half-Heusler DyPtSb was studied in DFT (r2SCAN), where its bulk over shear modulus equals 2.04, its longitudinal sound speed equals 4.03 km/s, its transverse sound speed equals 2.19 km/s, its mean sound speed equals 2.45 km/s, its Debye temperature equals 254 K and its minimum lattice thermal conductivity equals 0.57 W/(m K).
rhombohedral chromium sesquiselenide (R-3) was studied in DFT (r2SCAN) (remark: metallic, and in good metals electrons carry most of the heat), where its bulk over shear modulus equals 1.46, its longitudinal sound speed equals 4.64 km/s, its transverse sound speed equals 2.77 km/s, its mean sound speed equals 3.07 km/s, its Debye temperature equals 334 K and its minimum lattice thermal conductivity equals 0.76 W/(m K). Experimentally, it has a longitudinal speed of sound of 4.098 km/s (polycrystal, quoted from Zhang et al.) and a transverse speed of sound of 2.5 km/s (polycrystal, quoted from Zhang et al.).
Y3Mg3CuSn2 (P-62m) was studied in DFT (r2SCAN) (remark: metallic, and in good metals electrons carry most of the heat), where its bulk over shear modulus equals 1.53, its longitudinal sound speed equals 4.95 km/s, its transverse sound speed equals 2.93 km/s, its mean sound speed equals 3.25 km/s, its Debye temperature equals 336 K and its minimum lattice thermal conductivity equals 0.73 W/(m K).
Within DFT (r2SCAN), sodium arsenide (NaAs) (P21/c) is found to have a bulk over shear modulus of 1.80, a longitudinal sound speed of 3.77 km/s, a transverse sound speed of 2.13 km/s, a mean sound speed of 2.37 km/s, a Debye temperature of 247 K and a minimum lattice thermal conductivity of 0.55 W/(m K).
lanthanum manganese nickel germanide (La2MnNi3Ge4) (P-4m2) was studied in DFT (r2SCAN) (remark: metallic, and in good metals electrons carry most of the heat), where its bulk over shear modulus equals 1.94, its longitudinal sound speed equals 4.93 km/s, its transverse sound speed equals 2.72 km/s, its mean sound speed equals 3.03 km/s, its Debye temperature equals 347 K and its minimum lattice thermal conductivity equals 0.85 W/(m K).
intermetallic SrSc4Zn5 (P4/mmm) was studied in DFT (r2SCAN) (remark: metallic, and in good metals electrons carry most of the heat), where its bulk over shear modulus equals 1.60, its longitudinal sound speed equals 4.99 km/s, its transverse sound speed equals 2.91 km/s, its mean sound speed equals 3.23 km/s, its Debye temperature equals 354 K and its minimum lattice thermal conductivity equals 0.81 W/(m K).
Within DFT (r2SCAN), Ba3P3N7 (P2/c) is found to have a bulk over shear modulus of 2.11, a longitudinal sound speed of 5.54 km/s, a transverse sound speed of 2.99 km/s, a mean sound speed of 3.33 km/s, a Debye temperature of 402 K and a minimum lattice thermal conductivity of 1.0 W/(m K).
Tl2BaCr2O8 (R-3m) was studied in DFT (r2SCAN), where its bulk over shear modulus equals 3.84, its longitudinal sound speed equals 3.09 km/s, its transverse sound speed equals 1.36 km/s, its mean sound speed equals 1.53 km/s, its Debye temperature equals 180 K and its minimum lattice thermal conductivity equals 0.50 W/(m K).
C2H6OS (P21/c) was studied in r²SCAN+rVV10, where its bulk over shear modulus equals 2.01, its longitudinal sound speed equals 3.47 km/s, its transverse sound speed equals 1.90 km/s, its mean sound speed equals 2.12 km/s, its Debye temperature equals 298 K and its minimum lattice thermal conductivity equals 0.90 W/(m K).
Within DFT (r2SCAN), PtGeTe (Pca21) is found to have a bulk over shear modulus of 1.65, a longitudinal sound speed of 4.53 km/s, a transverse sound speed of 2.62 km/s, a mean sound speed of 2.91 km/s, a Debye temperature of 315 K and a minimum lattice thermal conductivity of 0.72 W/(m K).
La4As3F (Cmmm) was studied in r²SCAN+rVV10 (remark: metallic, and in good metals electrons carry most of the heat), where its bulk over shear modulus equals 1.79, its longitudinal sound speed equals 4.30 km/s, its transverse sound speed equals 2.43 km/s, its mean sound speed equals 2.71 km/s, its Debye temperature equals 268 K and its minimum lattice thermal conductivity equals 0.57 W/(m K).
intermetallic Sr4AuZn (P4/mmm) was studied in DFT (r2SCAN) (remark: metallic, and in good metals electrons carry most of the heat), where its bulk over shear modulus equals 1.87, its longitudinal sound speed equals 2.87 km/s, its transverse sound speed equals 1.60 km/s, its mean sound speed equals 1.79 km/s, its Debye temperature equals 160 K and its minimum lattice thermal conductivity equals 0.31 W/(m K).